DFT results

DFT (PBE) predicts that Co3Ni2Si10 in #71 has an E_form of -0.5 eV per atom. DFT (PBE) predicts that Na3CuBr4 in #215 has an average electron effective mass of 0.35 m_e. DFT (PBE) predicts that Pb2ZrTiO6 in #25 (ε_biax = -0.75% in the (100) plane) (remark: doubtful) has an average electron effective mass of 0.33 m_e. HSE03 predicts that HfTe2 in #164 has a calculated E_gap of 0.0 eV. DFT (r2SCAN) gives NiAs-type AlP in P63/mmc (-0.5% biaxial strain in the (0001) plane) (remark: without LO-TO splitting) a maximum zone-center phonon frequency (no LO-TO splitting) of 452 cm⁻¹. PBE+U gives Cd2V4O9F2 in #8 an E_form of -2.3 eV per atom. DFT (PBEsol) gives SnSiO4 in #82 an average electron effective mass of 0.60 m_e. DFT (PBEsol) gives TiSiO4 in Cmmm a unit cell dimension a of 6.239 Å, a cell length b of 6.294 Å, a lattice constant c of 2.786 Å, a ρ of 4.249 g/cm³ and a ⟨dNN⟩ of 1.826 Å. PW91 gives GeS in #216 (remark: doubtful: so small a gap may close between the k-points) a calculated E_gap of 0.1 eV. As measured, GeS (Pnma) has a band gap of 1.65 eV. SevenNet-0 (machine-learned potential) predicts that NiAgCu2 in P2 has an E_form of 0.2 eV per atom. DFT (r2SCAN) predicts that In4PAs2Sb in #25 (remark: doubtful: it includes the strain energy of another functional's geometry) has an E_form of -0.3 eV per atom. PET-OMat-S (machine-learned potential) gives Fe3O4 in #216 an atomic volume of 11 Å^3/atom. As measured, it has a volume of 10.56 Å³/atom (diffraction). DFT (PBE) gives AgTlTe in #62 (ε_biax = -0.8% in the (001) plane) a unit cell dimension a of 8.692 Å, a cell length b of 4.894 Å, a lattice constant c of 8.153 Å, a ρ of 8.423 g/cm³, a ⟨dNN⟩ of 3.017 Å and a shortest bond length from Ag to its first coordination sphere of 2.843 Å. As measured, AgTlTe (Pnma) has a = 8.775, b = 4.867, c = 7.763 Å (diffraction, on the paper's own axes). PET-OMAD-S (machine-learned potential) gives AgCu3O2 in #64 ((001) plane strained biaxially by +2%, remaining dimensions unchanged) a strain energy per atom of 6.273 meV/atom and an average in-plane stress (tensile positive) of 3.398 GPa. DFT (PBEsol) predicts that vysotskite (PdS) has an atomic volume of 17 Å^3/atom. As measured, it has a volume of 17.08 Å³/atom (diffraction). PET-OMat-S (machine-learned potential) gives Hf3Ti2WN6 in Pm a shear modulus (VRH average) of 133.0 GPa, an aggregate Young's modulus Y (VRH) of 342.1 GPa, a Poisson's ratio (Voigt–Reuss–Hill average) of 0.286, a longitudinal wave speed cL in a polycrystal of 6.199 km s⁻¹, a vt (polycrystal) of 3.394 km s⁻¹ and a Debye temperature (elastic) of 510.2 K. DFT (PBEsol) gives RuCoNi2Al5 in Pmm2 (at 4 GPa) an atomic volume of 14 Å^3/atom. DFT (PBEsol) gives FePtNi6 in #25 a mean density of states in a window of roughly ±0.2 eV centred on EF of 1.253 states/eV per atom, a spin polarisation in the vicinity of the Fermi level of -69.32 % and a max. atomic spin moment ms of 2.859 μB. HSEsol gives AsGe2BiSe5 in P3m1 (on the lattice of SbGe2BiSe5) (remark: doubtful: the step to a band edge, which was taken from another method's bands, may not hold here) a calculated E_gap of 0.3 eV. PET-OMAD-S (machine-learned potential) gives TiSn3S4Se4 in Cm (-1.5% uniaxial strain along [100]) an atomic volume of 24 Å^3/atom. WC predicts that Cs2PdI6 in Fm-3m has an atomic volume of 39 Å^3/atom. rSCAN predicts that MgPd6Au in #123 (remark: doubtful: it includes the strain energy of another functional's geometry) has an E_form of -0.3 eV per atom. PBE0 predicts that tetragonal perovskite PbTiO3 (ε_biax = -0.5% in the (001) plane) has a calculated minimum direct band gap of 4.574 eV. SCAN predicts that Si5C3Ge2 in #44 (ε_biax = +1% in the (001) plane) has a mean density of states in a window of roughly ±0.2 eV centred on EF of 0.101 states/eV per atom. DFT (PBE) predicts that alpha-Si3N4 in P31c (remark: doubtful: it includes the strain energy of another functional's geometry) has an E_form of -1.1 eV per atom. In experiments on it, the formation enthalpy is -828.9 kJ/mol, or -1.227 eV/atom (α). GFN1-xTB (tight binding) predicts that rock-salt AgCl in Fm-3m (-3% biaxial strain in the (111) plane) has a calculated E_gap of 1.8 eV. When unstrained AgCl (rock-salt, Fm-3m) is measured, the band gap is 3.2 eV (300 K, indirect). DFT (PBEsol) predicts that CuGaO2 in #36 (5 GPa) has a unit cell dimension a of 3.120 Å, a cell length b of 5.848 Å, a lattice constant c of 9.604 Å, a ρ of 6.265 g/cm³, a ⟨dNN⟩ of 1.862 Å and a shortest bond length from O to its first coordination sphere of 1.821 Å. Measurements on CuGaO2 (R-3m) at ambient pressure find a density of 6.034 g/cm³ (X-ray). LDA (VWN) gives WSSe in #164 (ε_biax = -1.5% in the (0001) plane) a calculated E_gap of 0.7 eV. As measured, WSSe (P3m1) has an optical gap of 1.9 eV (film, 1 layer, 0 K, photoluminescence). DFT (PBEsol) gives 15R-SiC ((0001) plane strained biaxially by +1%, remaining dimensions unchanged) an εs of 11. Experiment gives unstrained SiC (15R, R3m) a static permittivity of 9.66 (in the basal plane, 300 K). DFT (PBEsol) predicts that TaNb4N5 in #166 (8 GPa) has a mean density of states in a window of roughly ±0.2 eV centred on EF of 0.442 states/eV per atom. DFT (PBE) gives MnFeNi2 in #47 a mean density of states in a window of roughly ±0.2 eV centred on EF of 0.857 states/eV per atom, a mean magnitude of the group velocity on the Fermi surface of 3.142 10⁵ m/s, a spin polarisation in the vicinity of the Fermi level of -49.52 % and a max. atomic spin moment ms of 3.346 μB. DFT (PBEsol) gives cubic SrTiO3 in Pm-3m (on the lattice of BaTiO3) a minimum optical phonon frequency ω_min at the Γ point (imaginary modes negative) of -190.3 cm⁻¹.